At the AM05 level, Al4TaTi (space group Amm2, no. 38) shows a density of states within about 0.4 eV of the Fermi level of 0.434 states/eV per atom. According to DFT-LDA, the (11-20) face of ordered Cd0.5Hg0.5S0.5Se0.5 (space group P3m1, no. 156) (4.2 Å thick film) has a surface energy of 0.32 J/m². According to r²SCAN+D3(BJ), the (0001) face of β-Si3N4 (7.3 Å thick film) has an electron affinity of 3.70 eV. Experimentally, Si3N4 (amorphous) has an electron affinity of 2 eV. According to HSE06@PBE, the (110) surface of CsCl-type CsI (space group Pm-3m) (9.9 Å film) has a computed smallest direct gap of 4.151 eV. In the lab, bulk CsI (CsCl type, Pm-3m) shows a band gap of 6.1 eV (mostly low-temperature values). According to PBE+D3(BJ), ZnGeBr6 (space group R3, no. 146) has a bulk modulus of 17 GPa. According to rSCAN, a neutral rhenium-site vacancy (V_{Re}) in ordered NaReAs0.5P0.5 (space group P4mm, no. 99) (+3% biaxial strain in the (001) plane, 24-atom supercell) has a density of states within about 0.4 eV of the Fermi level of 0.491 states/eV per atom. At the DFT (PBE) level, Cu substituting for Zn in Cd3ZnSe2Te2 (space group P3m1) (1 in 4) (remark: doubtful) shows a net spin moment of the cell of 0.479 μB and a largest spin moment on one atom of 0.130 μB. At the DFT (PBE) level, the (001) face of Hf3C2N (space group Immm, no. 71) (19.4 Å thick film) (remark: doubtful: it includes the strain energy of another functional's geometry) shows a surface energy of 4.08 J/m². According to HSE06@PBE, the (11-20) face of ordered Mg0.5Zn0.5Se (space group P3m1, no. 156) (6.1 Å thick film) has a computed band gap of 3.46 eV. At the PBE+D3(BJ) level, a two-dimensional (2D) nanosheet of Sc2F3Br3 (space group R3, no. 146) (layer count 3) (remark: doubtful) shows an ionization energy of 4.79 eV. At the RPBE level, the (0001) face of α-Ti (13.9 Å thick film) shows a work function of 4.29 eV. Experimentally, the (0001) surface of Ti (P63/mmc) has a work function of 4.45 eV ((0001) face). According to DFT (PBE), the (010) surface of HfTiN (space group Cmmm) (15.0 Å film) has a density of states within about 0.2 eV of the Fermi level of 0.749 states/eV per atom.